Computed values

Cd2Hg3Te5 (I-4m2) by Stillinger-Weber (force field) → compression modulus 42 GPa
WAs (I41md), on the lattice of WP by r2SCAN+SOC → density of electronic states g(E) within roughly 0.2 eV on either side of the Fermi level 0.513 states/eV per atom, avg. Fermi velocity vF 4.725 10⁵ m/s
Ga₂Hf₃ (P4/mbm, tetragonal) by HISS → average volume per atom 19.2 Å3/atom
C₄HClN₂S₂ (P2₁/c, monoclinic), at p = 1.5 GPa by HSE06+D3(BJ) → computed Eg^dir 2.286 eV
NaCaTlSn (F-43m) by WC → computed Eg 0.15 eV
CN (Pnnm), at 4 GPa by r2SCAN (remark: doubtful: the k-points may have missed a band edge, or a crossing of bands) → electron effective mass 0.92 m₀
Al₄NiCoRh₂ (P4mm, tetragonal) by PBEsol → formation energy from the elements -0.85 eV/atom
CrPt5 (Pm), -1.2% uniaxial strain along [010] by PET-OMat-S (machine-learned potential) → average volume per atom 15.2 Å3/atom
MoZrSi₂C₄ (P3m1, trigonal) by PBEsol → softest optical mode frequency at q = 0 (negative if unstable) 56.90 cm-1
COTe (R3m, rhombohedral) by vdW-DF3-opt1 → G_Hill 5.04 GPa, VRH Young's modulus 12.51 GPa, elastic tensor component C11 12.01 GPa, elastic tensor component C12 4.20 GPa, elastic tensor component C13 2.16 GPa
AgSc₃CdMg (I4/mmm, tetragonal), +1% (110) biaxial strain by r2SCAN → length of lattice vector a 4.913 Å, length of lattice vector c 21.59 Å, density 4.836 g/cc, mean NN distance 3.015 Å, shortest Sc–neighbor distance in the first coordination shell 2.970 Å, maximum first-shell Sc–neighbour separation r_max 3.728 Å
BiFeCa₂O₆ (C2/m, monoclinic) by r2SCAN (remark: not the ground state) → magnetic moment per atom 0.50 Bohr magnetons per atom
Cu₃FrS₂ (P3̄m1, trigonal) by vdW-DF2 (remark: doubtful: it relaxed to a cell whose proportions differ from the given one's by over 8%; without LO-TO splitting) → ω_max(Γ) 379 cm-1
Al₂ScCu₃Se₆ (C2, monoclinic) by PET-OMat-S+D3(BJ) (machine-learned potential) → average volume per atom 20.7 Å3/atom
Fr3CsBrCl3 (Amm2) by r2SCAN+rVV10 → median optical excitation energy 10.85 eV
TiSrF₆ (Fm3̄m, cubic) by LAK (remark: doubtful: it includes the strain energy of another functional's geometry) → formation energy from the elements -3.99 eV/atom
Ta8CP3 (P422) by r2SCAN → formation energy from the elements -0.49 eV/atom
Mg2Cd2HgTe5 (Cm), +2% biaxial strain in the (001) plane by PBE0-1/3 → computed Eg 2.63 eV
Cu₄EuP₃ (P4/mmm, tetragonal) by optPBE-vdW → average volume per atom 15.6 Å3/atom; vs measured: volume 15.31 Å³/atom (293 K, diffraction)
CuAu-I-type MnPt, +1.5% axial strain in the [100] direction by HSE06 → total energy per atom referenced to zero strain 1.735 meV/atom, uniaxial stress (tension positive) 2.162 GPa
SnHgAg₂S₂Se₂ (Fmm2, orthorhombic) by B3PW91 (remark: doubtful) → median optical excitation energy 5.059 eV
RbLuO₂ (R3̄m, rhombohedral) by r2SCAN → computed Eg 1.06 eV
NiPd₂Fe (P2/m, monoclinic) by vdW-DF-C09 → softest optical mode frequency at q = 0 (negative if unstable) 79.87 cm-1
C₄H₈N₂O₄ (C2/m, monoclinic), applied [100]–[010] shear of +3.6% by HSE06+D3 (remark: doubtful) → electron effective mass 1.71 m₀
UPt2In (Fm-3m) by HSE06 (remark: not the ground state) → magnetic moment per atom 0.58 Bohr magnetons per atom
NiPd₄Co₅ (P3m1, trigonal), +1% axial strain in the [11̄00] direction by PBEsol (remark: doubtful) → magnetic moment per atom 1.09 Bohr magnetons per atom
MgC₂ (P4₂/mnm, tetragonal), -1.5% (100) biaxial strain by HSE06 → computed Eg^dir 3.890 eV, total energy per atom referenced to zero strain 1.496 meV/atom, direction-averaged in-plane stress σip (positive for tension) -1.199 GPa
YC₂ (C2/m, monoclinic) by SG4 → computed Eg 0.00 eV; vs measured: YC2 (CaC2 type (C11a), body-centred tetragonal, I4/mmm): band gap 0 eV (a metal, no gap)
TiAuAg (I4mm) by MACE-MPA-0 (machine-learned potential) (remark: doubtful: the cell is unstable against strain in DFT) → compression modulus 140 GPa
MgVO3 (Cmcm), +0.8% biaxial strain in the (100) plane by LDA → maximum atom-resolved spin moment 0.974 Bohr magnetons
Na2PbSnO4 (P-6m2) by r2SCAN → computed Eg 0.00 eV
ordered MgTiIrIn₀.₅Al₀.₅ (P4̄m2, tetragonal), +1% biaxial (001) strain at constant perpendicular cell length by evGW0@r2SCAN → strong-absorption onset (α = 10 μm⁻¹) 1.698 eV, 589 nm reflectivity 56.71 %, refractive index at 589 nm 6.180, extinction coefficient κ (λ = 589 nm) 2.355, refractive index at 193 nm 1.503, extinction coefficient κ (λ = 193 nm) 2.321